CuIrTe4 [P2/m] by r2SCAN+rVV10 => modulus of rigidity (G) 32 GPa, Young's modulus 84 GPa
tetragonal GeTaW₂ [P4/nmm] by r2SCAN => modulus of rigidity (G) 121 GPa, Young's modulus 309 GPa
tetragonal BMo₂ [I4/mcm] by r2SCAN => modulus of rigidity (G) 157 GPa, Young's modulus 402 GPa
Ba3Tb2O6 [P42/mnm] by r2SCAN => modulus of rigidity (G) 35 GPa, Young's modulus 92 GPa
cubic As₆Hf₄Ru₇ [Im3̄m] by r2SCAN => modulus of rigidity (G) 91 GPa, Young's modulus 240 GPa
triclinic H₂KS₃ [P1̄] by r2SCAN => modulus of rigidity (G) 3 GPa, Young's modulus 8 GPa
tetragonal Mn₃O₄ [I4₁/amd] by r2SCAN+U => modulus of rigidity (G) 50 GPa, Young's modulus 133 GPa
triclinic BiP₃₁Si₈Sn₈Zn₁₆ [P1] by r2SCAN => modulus of rigidity (G) 49 GPa, Young's modulus 121 GPa
cubic O₇Ru₂Sr₂ [Fd3̄m] by r2SCAN => modulus of rigidity (G) 87 GPa, Young's modulus 222 GPa
tetragonal AuHf₂Ru [P4/nmm] by r2SCAN => modulus of rigidity (G) 69 GPa, Young's modulus 183 GPa
monoclinic InMoO₂ [P2₁/m] by r2SCAN+rVV10 => modulus of rigidity (G) 54 GPa, Young's modulus 140 GPa
monoclinic S₅Sc₄Te [C2/m] by r2SCAN => modulus of rigidity (G) 38 GPa, Young's modulus 94 GPa
rhombohedral Hf₉N₂₄Ta₇ [R3̄] by r2SCAN => modulus of rigidity (G) 119 GPa, Young's modulus 310 GPa
tetragonal P₂Zn [P4₁2₁2] by r2SCAN+rVV10 => modulus of rigidity (G) 47 GPa, Young's modulus 118 GPa [observed: shear modulus = 39.3 GPa (single crystal, ultrasonic velocities)]
rhombohedral Ni₄Pt₃ [R3̄m] by r2SCAN => modulus of rigidity (G) 94 GPa, Young's modulus 248 GPa
cubic BaMgMoO₆Sr [F4̄3m] by r2SCAN => modulus of rigidity (G) 86 GPa, Young's modulus 213 GPa
tetragonal ReSiW₂ [P4/nmm] by r2SCAN => modulus of rigidity (G) 167 GPa, Young's modulus 423 GPa
hexagonal B₁₆Mg₇Th [P6/mmm] by r2SCAN => modulus of rigidity (G) 114 GPa, Young's modulus 274 GPa
quaternary Heusler CoFeMnSi by r2SCAN => modulus of rigidity (G) 133 GPa, Young's modulus 335 GPa
orthorhombic FeO₃Tl [Pnma] by r2SCAN+U => modulus of rigidity (G) 72 GPa, Young's modulus 192 GPa
monoclinic Cu₆GdLa₁₇O₃₆ [C2/m] by r2SCAN+U => modulus of rigidity (G) 54 GPa, Young's modulus 141 GPa
cubic RhSn₁₆Sr₃₂ [Im3̄m] by r2SCAN => modulus of rigidity (G) 18 GPa, Young's modulus 44 GPa
Ni2CuGa [I4/mmm] by PBEsol => modulus of rigidity (G) 76 GPa, Young's modulus 202 GPa
Be4ZrN4 [P4/nbm] by r2SCAN => modulus of rigidity (G) 81 GPa, Young's modulus 213 GPa
Na2Zn11S12 [P-3m1] by r2SCAN+rVV10 => modulus of rigidity (G) 32 GPa, Young's modulus 82 GPa
orthorhombic CsSe₄Ta₂ [Pmm2] by r2SCAN => modulus of rigidity (G) 22 GPa, Young's modulus 57 GPa
tetragonal SbSn₂Y₃Zr₂ [I4/mmm] by r2SCAN => modulus of rigidity (G) 36 GPa, Young's modulus 93 GPa
CuHg2GaS4 [I-4] by r2SCAN => modulus of rigidity (G) 24 GPa, Young's modulus 65 GPa
trigonal AgHfSe₆Ti₂ [P3̄1m] by r2SCAN => modulus of rigidity (G) 23 GPa, Young's modulus 60 GPa
trigonal OTi₃ [P3̄1c] by r2SCAN => modulus of rigidity (G) 53 GPa, Young's modulus 144 GPa
cubic Cd₆InO₈ [Fm3̄m] by r2SCAN => modulus of rigidity (G) 39 GPa, Young's modulus 106 GPa
Hf2TiAu2C2 [R-3m] by r2SCAN => modulus of rigidity (G) 89 GPa, Young's modulus 227 GPa